We ran PBE on ordered IrGe₀.₅Si₀.₅ (P2₁) and found that its a-axis length is 4.846 Å, its lattice parameter b is 4.837 Å, its cell parameter along the c axis is 4.853 Å, its mass per unit volume is 14.17 g/cm³, its nearest-neighbor distance averaged over all atoms is 2.516 Å and its ∠(a, c) of the conventional cell is 91.14 degrees.
When Ca₃Cu₂O₄Cl₂ (I4/mmm) (+1.2% axial strain in the [001] direction) is calculated with r2SCAN, the a-axis length is 3.832 Å, the cell parameter along the c axis is 21.80 Å, the mass per unit volume is 3.966 g/cm³, the nearest-neighbor distance averaged over all atoms is 2.233 Å, the distance from calcium to the closest atom in its first coordination shell is 2.464 Å and the longest Ca–neighbour distance in the first coordination sphere is 2.494 Å. Experimentally, unstrained Ca3Cu2O4Cl2 (I4/mmm) has a = 3.861, c = 21.349 Å (powder X-ray diffraction).
We ran PBE on InScNP (P3m1) ((0001) in-plane biaxial strain of +2.25%) and found that its a-axis length is 3.922 Å, its cell parameter along the c axis is 6.113 Å, its mass per unit volume is 4.175 g/cm³, its nearest-neighbor distance averaged over all atoms is 2.294 Å, its distance from nitrogen to the closest atom in its first coordination shell is 2.209 Å and its longest N–neighbour distance in the first coordination sphere is 2.279 Å.
When theta-Al2O3 (C2/m) is calculated with PBE, the a-axis length is 11.93 Å, the lattice parameter b is 2.940 Å, the cell parameter along the c axis is 5.668 Å, the mass per unit volume is 3.513 g/cm³, the nearest-neighbor distance averaged over all atoms is 1.803 Å and the ∠(a, c) of the conventional cell is 104.0 degrees. Measurements on Al2O3 (C2/m) find a = 11.854, b = 2.904, c = 5.622 Å (neutron powder diffraction, on the paper's own axes) and a density of 3.56 g/cm³ (θ, monoclinic).
We ran PBE on fcc In and found that its a-axis length is 4.764 Å, its mass per unit volume is 7.052 g/cm³ and its nearest-neighbor distance averaged over all atoms is 3.369 Å. In experiments on In (face-centred tetragonal, I4/mmm), the density is 7.29 g/cm³ (293 K, X-ray diffraction).
We ran PBE+D3(BJ) on Hg2Sb2Te5 (P-3m1) (-1% biaxial strain in the (0001) plane) and found that its a-axis length is 4.276 Å, its cell parameter along the c axis is 16.71 Å, its mass per unit volume is 8.049 g/cm³, its nearest-neighbor distance averaged over all atoms is 3.015 Å, its distance from mercury to the closest atom in its first coordination shell is 3.005 Å and its longest Hg–neighbour distance in the first coordination sphere is 3.042 Å.
When a nanosheet of PbSnO₂ is calculated with PBE, the a-axis length is 4.171 Å, the lattice parameter b is 7.427 Å, the nearest-neighbor distance averaged over all atoms is 2.229 Å and the thickness d from the bottommost to the topmost atom is 2.462 Å.
When HfNF (F-43m) is calculated with PBEsol, the a-axis length is 5.126 Å, the mass per unit volume is 10.43 g/cm³, the nearest-neighbor distance averaged over all atoms is 2.220 Å, the distance from hafnium to the closest atom in its first coordination shell is 2.220 Å and the longest Hf–neighbour distance in the first coordination sphere is 2.220 Å.
When KFeZrF₇ (Cmcm) is calculated with PBE+U, the a-axis length is 6.656 Å, the lattice parameter b is 10.99 Å and the cell parameter along the c axis is 8.278 Å.
When Fe₂VO₃F₃ (Pmn2₁) is calculated with PBE+U, the a-axis length is 9.363 Å, the lattice parameter b is 4.768 Å and the cell parameter along the c axis is 4.768 Å.
We ran PBE on SrCoSi2 (I4/mmm) (at 4 GPa) and found that its a-axis length is 3.720 Å, its cell parameter along the c axis is 22.34 Å, its mass per unit volume is 4.356 g/cm³, its nearest-neighbor distance averaged over all atoms is 2.551 Å and its ⟨d⟩ from the Co site to its 4 NNs is 2.218 Å.
When MnNiAsBr (P3m1) (at 16 GPa) is calculated with PBEsol, the a-axis length is 3.342 Å, the cell parameter along the c axis is 5.889 Å, the mass per unit volume is 7.828 g/cm³, the nearest-neighbor distance averaged over all atoms is 2.368 Å, the distance from nickel to the closest atom in its first coordination shell is 2.288 Å and the longest Ni–neighbour distance in the first coordination sphere is 2.589 Å.